{"formula": "Cs2Li2TiTe4", "sg": "C222", "xc": "HSE06 hybrid DFT", "calculated lowest direct bandgap [eV]": 2.164, "orientationally averaged effective hole mass (harmonic average) [mₑ]": 0.708}
{"formula": "At2Cs2K2O", "sg": "I4/mmm, no. 139", "xc": "DFT (PBEsol)", "elastic constant C33 [GPa]": 19.34, "elastic constant C44 [GPa]": 1.08}
{"formula": "ordered Ba0.5Sr0.5S0.25Se0.75", "sg": "Pmmm, no. 47", "xc": "rMS-RPBEl", "V/N [Å³ per atom]": 34}
{"formula": "SiO2", "sg": "C2221", "case": "+4.5% uniaxial strain along [001]", "xc": "r²SCAN+D3(BJ)", "remark": "doubtful: the cell's symmetry or starting geometry may have kept it from a lower structure", "V/N [Å³ per atom]": 15, "experiment": "unstrained SiO2 (C2221): volume 15.08 Å³/atom (diffraction)"}